DFT results

We ran DFT (PBEsol) on Cu₂CeGe₂ (space group I4/mmm) and found that its theoretical density is 8.103 g cm⁻³, its avg. NN distance rNN is 2.565 Å, its unit cell dimension a is 4.108 Å, its unit cell dimension c is 10.02 Å and its mean Cu-site bond distance (CN = 4) is 2.417 Å. In experiments on it, a = 4.17, c = 10.2 Å (X-ray powder diffraction).
When Ag₃LaBa₂O₇ (space group Pmmm) is calculated with DFT (PBE), the theoretical density is 6.592 g cm⁻³, the avg. NN distance rNN is 2.243 Å, the unit cell dimension a is 4.040 Å, the cell parameter along the b axis is 4.241 Å, the unit cell dimension c is 12.49 Å and the d_avg (Ag site to first-shell neighbours) is 2.132 Å.
We ran DFT (PBE) on Zn₂CdS₃ (space group P3m1) and found that its theoretical density is 4.270 g cm⁻³, its avg. NN distance rNN is 2.384 Å, its unit cell dimension a is 3.949 Å, its unit cell dimension c is 9.771 Å and its mean S-site bond distance (CN = 4) is 2.429 Å.
When Zr₂SrBaO₆ (space group Cmmm) is calculated with DFT (r2SCAN), the theoretical density is 5.776 g cm⁻³, the avg. NN distance rNN is 2.227 Å, the unit cell dimension a is 8.279 Å, the cell parameter along the b axis is 8.332 Å, the unit cell dimension c is 4.196 Å and the shortest interatomic distance involving Zr is 2.087 Å.
We ran DFT (PBEsol) on VTaTi₂Se₈ (space group Cmm2) and found that its theoretical density is 6.142 g cm⁻³, its avg. NN distance rNN is 2.460 Å, its unit cell dimension a is 8.642 Å, its cell parameter along the b axis is 8.700 Å, its unit cell dimension c is 6.900 Å and its mean Se-site bond distance (CN = 3) is 2.503 Å.
We ran DFT (PBEsol) on Rb4LiF5 (space group R-3m) and found that its theoretical density is 3.868 g cm⁻³, its avg. NN distance rNN is 2.645 Å, its unit cell dimension a is 3.745 Å, its unit cell dimension c is 47.07 Å and its mean Rb-site bond distance (CN = 6) is 2.753 Å.
When SnWO₄ (space group Cmmm) is calculated with DFT (PBEsol), the theoretical density is 8.456 g cm⁻³, the avg. NN distance rNN is 2.007 Å, the unit cell dimension a is 6.803 Å, the cell parameter along the b axis is 7.015 Å, the unit cell dimension c is 3.017 Å and the mean W-site bond distance (CN = 6) is 2.021 Å.
When Ba₂OSe (space group P3m1) is calculated with DFT (PBE), the theoretical density is 4.144 g cm⁻³, the avg. NN distance rNN is 2.741 Å, the unit cell dimension a is 4.655 Å, the unit cell dimension c is 7.894 Å and the mean Se-site bond distance (CN = 4) is 3.076 Å.
We ran DFT (PBE) on HgPd (space group P2₁3) and found that its theoretical density is 13.57 g cm⁻³, its avg. NN distance rNN is 2.826 Å, its unit cell dimension a is 5.316 Å and its mean Pd-site bond distance (CN = 7) is 2.846 Å. When it is measured, a = 5.22 Å (FeSi type (B20)). When HgPd (potarite, tetragonal, P4/mmm) is measured, the density is 15.09 g/cm³ (from X-ray cell).
When TiNaRbF₆ (space group F-43m) is calculated with DFT (PBE), the theoretical density is 2.915 g cm⁻³, the avg. NN distance rNN is 2.072 Å, the unit cell dimension a is 8.508 Å and the mean Rb-site bond distance (CN = 12) is 3.017 Å.
We ran DFT (PBE) on Sn₂AlPtLa₂ (space group Imm2) and found that its theoretical density is 7.588 g cm⁻³, its avg. NN distance rNN is 2.882 Å, its unit cell dimension a is 4.445 Å, its cell parameter along the b axis is 4.447 Å, its unit cell dimension c is 16.32 Å and its mean Sn-site bond distance (CN = 3) is 2.646 Å.
We ran rVV10 on HfMoSe2Te2 (space group P2/m) and found that its theoretical density is 7.360 g cm⁻³, its avg. NN distance rNN is 2.706 Å, its unit cell dimension a is 6.381 Å, its cell parameter along the b axis is 3.677 Å, its unit cell dimension c is 6.622 Å and its conventional unit cell angle β is 93.10 °.